orthorhombic CsAuCuBr3 [Ama2], in the unit cell of CsAuCuI3
functional: HSE06+D3(BJ)
calculated min. direct gap: 2.235 eV

rhombohedral Ga2TeSe [R3m], (0001) biaxial strain, ε∥ = -3.6%, ε⊥ = 0
functional: HSE06@PBE
calculated min. direct gap: 1.701 eV
measured: GaTe0.5Se0.5 (alloy, monoclinic, C2/m): band gap = 1.8 eV (nanostructure, photoluminescence)

monoclinic HfZrO4 [P2_1/c]
functional: GGA-PBEsol
calculated min. direct gap: 3.675 eV

tetragonal BaTiO3, -0.75% equibiaxial strain in (001)
functional: GW (G₀W₀@PBEsol)
calculated min. direct gap: 3.873 eV
measured: unstrained BaTiO3 (P4mm): smallest direct gap = 3.05 eV (298 K, optical absorption)

GeSi3O8 [Immm], +2.25% biaxial strain in the (001) plane, other dimensions held
functional: mBJ
calculated min. direct gap: 4.955 eV

trigonal GaAl2PAs2 [P3m1], ε_[0001] = -0.75%, uniaxial
functional: HSE06@PBE
calculated min. direct gap: 2.060 eV

rhombohedral Pb2HfZrO6 [R3m], at 1.5 GPa
functional: HSE06@PBE
calculated min. direct gap: 4.066 eV

trigonal SrAlSiH [P3m1]
functional: DFT-LDA
calculated min. direct gap: 1.235 eV